[HISS] tetragonal NiSb2O6 (P42/mnm, No. 136), (100) surface plane, 4.7-Å-thick slab: largest spin moment on one atom = 1.771 μB
[r²SCAN] triclinic Fe3Nb3SO11 (P1, No. 1), mid pair (remark: not the ground state): largest spin moment on one atom = 4.113 μB
[HSE] BaSrFe2O6 (P4/mmm), neutral Ba vacancy, 40-atom cell: largest spin moment on one atom = 3.642 μB
[PBEsol+U] spinel Ni2GeO4: largest spin moment on one atom = 1.792 μB [expt.: ordered moment 2.2 μB (cubic, for Ni, 4.2 K)]
[HSE] delafossite AgInO2, Cr at the Ag position (CrAg), Cr doping level: 7.69% (remark: doubtful: differences from other cells or methods may come from unequal k-meshes, smearings or other settings): largest spin moment on one atom = 3.482 μB
[HSEsol] rhombohedral chromium titanium zirconium nitride CrTi2ZrN4 (R3m, No. 160): largest spin moment on one atom = 2.393 μB
[SCAN+rVV10] monoclinic gadolinium yttrium scandium oxide Gd3YSc4O12 (Pm, No. 6): largest spin moment on one atom = 6.836 μB
[vdW-DF-cx] TiWNiCu (P4mm): largest spin moment on one atom = 0.001 μB
[LDA] MnBiSe2Br, (001) thin film, with a thickness of about 13 Å (remark: not the ground state): largest spin moment on one atom = 4.152 μB
[r²SCAN+rVV10] Nb16FeCo15Si16 (I-43m): largest spin moment on one atom = 0.969 μB
[LDA] monoclinic magnesium vanadium chloride MgV2Cl6 (C2/m, No. 12) (remark: not the ground state): largest spin moment on one atom = 2.820 μB
[TM] monoclinic Cs2HfF4Cl2 (C2/m, No. 12), neutral vacant Cl site (VCl), 36-atom supercell (remark: doubtful: differences from other cells or methods may come from unequal k-meshes, smearings or other settings): largest spin moment on one atom = 0.296 μB
[PBEsol+SOC] rhombohedral LiAgPbMnCl6 (R3, No. 146): largest spin moment on one atom = 4.422 μB, largest orbital moment on one atom, in size = 0.005 μB
[rVV10] orthorhombic ordered CoTeCl0.5Br0.5 (Pmm2, No. 25), neutral Te on the Co site (TeCo) (next to 2 Br and 4 Te), 24-atom supercell: largest spin moment on one atom = 0.000 μB
[optB88-vdW] BaCa2As2O8 (R-3), neutral As vacancy, 26-atom cell (remark: doubtful: the cell, or its vacuum, may be too small for this result): largest spin moment on one atom = 0.572 μB
[r²SCAN+SOC] fluorite NpO2: largest spin moment on one atom = 2.911 μB, largest orbital moment on one atom, in size = 1.463 μB
[rVV10] MnAlSi (I4mm), (110) surface, 4.2 Å film: largest spin moment on one atom = 1.954 μB
[r²SCAN] Ba2Bi2NiTe2O12 (R-3): largest spin moment on one atom = 1.691 μB
[PBEsol+SOC] tetragonal manganese tin telluride MnSn4Te5 (I4, No. 79), (110) surface plane, 6.9-Å-thick slab (remark: not the ground state): largest spin moment on one atom = 4.202 μB, largest orbital moment on one atom, in size = 0.020 μB
[HSE] tetragonal lanthanum yttrium molybdenum oxide LaYMo2O8 (I-4m2, No. 119): largest spin moment on one atom = 0.526 μB
[HISS] tetragonal iron oxide Fe3O4 (I41/amd, No. 141), As at the O position (AsO), substitution level 1/16: largest spin moment on one atom = 4.225 μB
[r²SCAN] rhombohedral magnesium lanthanum vanadium oxide MgLa2VO6 (R-3, No. 148): largest spin moment on one atom = 0.832 μB
[GGA-PBEsol] monoclinic iron tantalum oxide FeTa2O6 (C2/m, No. 12), (010) surface plane, 5.6-Å-thick slab: largest spin moment on one atom = 3.482 μB
[BEEF-vdW] Cu3Nb2O8 (P-1) (remark: not the ground state): largest spin moment on one atom = 0.591 μB [expt.: ordered moment 0.69 μB (triclinic, polar helicoidal magnetic phase, powder, for Cu, 1.6 K)]
[r²SCAN+rVV10] monoclinic barium lanthanum niobium oxide Ba2LaNbO6 (P21/c, No. 14), neutral vacant Ba site (VBa), 40-atom supercell: largest spin moment on one atom = 0.532 μB
[r²SCAN] orthorhombic rubidium cobalt nickel sulfide Rb2CoNi2S4 (Fmmm, No. 69): largest spin moment on one atom = 1.069 μB
[HISS] cesium lithium iron chloride Cs2LiFeCl6, (110) thin film, with a thickness of about 14 Å (remark: not the ground state): largest spin moment on one atom = 4.233 μB
[TASK] triclinic bismuth chromium sulfide BiCrS3 (P-1, No. 2): largest spin moment on one atom = 3.410 μB
[r²SCAN+D3(BJ)+SOC] monoclinic lead manganese bromide PbMnBr4 (P2/m, No. 10): largest spin moment on one atom = 4.532 μB, largest orbital moment on one atom, in size = 0.007 μB
[r²SCAN+rVV10] β-GaS (P6₃/mmc), S-site Re, 1-in-16 replacement (remark: doubtful): largest spin moment on one atom = 2.337 μB
[HSE] rhombohedral nickel gallium fluoride NiGaF6 (R-3, No. 148): largest spin moment on one atom = 0.927 μB
[GGA-PBEsol] L12 MnPd3, (111) surface plane, 8.9-Å-thick slab: largest spin moment on one atom = 4.114 μB